First-principles data

## K6MnTe4 in P63mc
r²SCAN+rVV10 results
incompressibility: 17 GPa

## Pd4Cu in I4/m, #87
r²SCAN results
E_f: 0.0 eV per atom

## BaLaPd2Sb2 in P-3m1, #164
r²SCAN+rVV10 results
remark: 36% if the elements aren't told apart
fractional area of the dominant set of symmetry-equivalent faces on the Wulff polyhedron: 23 %

## Ta2Se in C2/m, #12
r²SCAN results
average volume per atom: 18 Å^3/atom
experimental value: Ta2Se (P4/nmm): volume 18.67 Å³/atom (diffraction)

## BaPbSi2O6 in Cmcm, #63
r²SCAN results
theoretical density: 5.26 g/cm³
decomposition energy ΔEd (compound minus competing phases): -18 meV/atom
crystal binding energy relative to isolated atoms: 5.95 eV per atom

## tulameenite (FePt2Cu)
r²SCAN results
net spin moment: 0.0 Bohr magnetons per atom

## RbSbS3 in P2_1, #4
r²SCAN+rVV10 results
E_f: -0.7 eV per atom

## SrCaN2 in C2/m, #12
r²SCAN results
incompressibility: 55 GPa

## Sr2Bi2S5 in Pnma, #62
r²SCAN results
average volume per atom: 27 Å^3/atom

## ScRhSb in F-43m
r²SCAN results
formation energy E_f of the most favorable swap defect between two different elements: 1.97 eV

## ScGaO3 in Pnma, #62
r²SCAN results
average volume per atom: 10 Å^3/atom

## TlV2Te4 in C2/m, #12
r²SCAN+rVV10 results
formation energy E_f of the most favorable swap defect between two different elements: 1.79 eV

## CaAgAsO4 in Pnma
r²SCAN results
shear modulus of elasticity: 25 GPa
Young's modulus (Y): 69 GPa

## rhombohedral GeTe, neutral V(Ge)
r²SCAN+rVV10 results
ΔM_tot per vacancy: 0.00 μB

## VZn6 in R-3, #148
r²SCAN+rVV10 results
theoretical density: 7.41 g/cm³
decomposition energy ΔEd (compound minus competing phases): 94 meV/atom
crystal binding energy relative to isolated atoms: 2.11 eV per atom
total DOS at the Fermi energy: 0.27 per eV per atom

## ZrGe2O6 in P4_2/mnm, #136
r²SCAN results
calculated smallest valence-to-conduction band separation at the same k-point: 3.24 eV

## YSGG (Y3Sc2Ga3O12)
HSE results
calculated smallest valence-to-conduction band separation at the same k-point: 5.51 eV
calculated energy gap including spin-orbit interaction: 5.49 eV

## Sr5B4TeO14 in P4/mnc, #128
r²SCAN results
shear modulus of elasticity: 42 GPa
Young's modulus (Y): 109 GPa

## KPbVO4 in Pnma, #62, (011) surface
r²SCAN results
surface energy: 0.4 J m⁻²

## K2NbF6 in P-3m1, #164
r²SCAN+rVV10 results
E_f: -3.3 eV per atom

## Sc2GeSe4 in Fd-3m, #227, vanadium substituting for scandium
the study of a defect (r²SCAN+rVV10, along one configuration coordinate) results
defect luminescence FWHM at room temperature: 0.17 eV

## SrGe4O9 in P321, #150
r²SCAN results
theoretical density: 4.87 g/cm³
decomposition energy ΔEd (compound minus competing phases): -7 meV/atom
crystal binding energy relative to isolated atoms: 5.14 eV per atom

## Mg5AgGa2 in I4/mcm, #140
r²SCAN results
average volume per atom: 20 Å^3/atom

## CsAu2Bi2 in C2/m, #12
r²SCAN+rVV10 results
average volume per atom: 30 Å^3/atom

## Ca2HgN2 in I4/mmm, #139
r²SCAN results
net spin moment: 0.0 Bohr magnetons per atom

## Hg7Cd24PtTe32 in P-42m, #111, ISPIN = 1
r²SCAN+rVV10 results
average volume per atom: 34 Å^3/atom

## Zr4NiZn in I422, #97, (312) surface, ISPIN = 1
r²SCAN results
surface energy: 1.8 J m⁻²

## Pr2Ir3Al in P6_3/mmc, #194
GGA-PBEsol results
shear modulus of elasticity: 66 GPa
Young's modulus (Y): 175 GPa

## Mg2HgF6 in P4_2/mnm, #136, neutral V(F), fluorine chemical potential at its upper limit
r²SCAN+rVV10 results
E_f: 4.4 eV

## Mg2HgS3 in Cc, #9
HSE results
calculated smallest valence-to-conduction band separation at the same k-point: 2.83 eV
calculated energy gap including spin-orbit interaction: 2.82 eV

## ScFePd6 in P4/mmm, #123
r²SCAN results
theoretical density: 10.20 g/cm³
decomposition energy ΔEd (compound minus competing phases): 13 meV/atom
crystal binding energy relative to isolated atoms: 4.66 eV per atom
total DOS at the Fermi energy: 0.58 per eV per atom

## Al4SnO7 in Pmn2_1, #31, Cl(i)
the study of a defect (r²SCAN, against HSE06's band edges) results
ΔHf of the defect at EF = E_VBM + Eg/2 in its most favorable growth limit: 2.68 eV
interstitial formation energy at mid-gap (elemental reference): 0.97 eV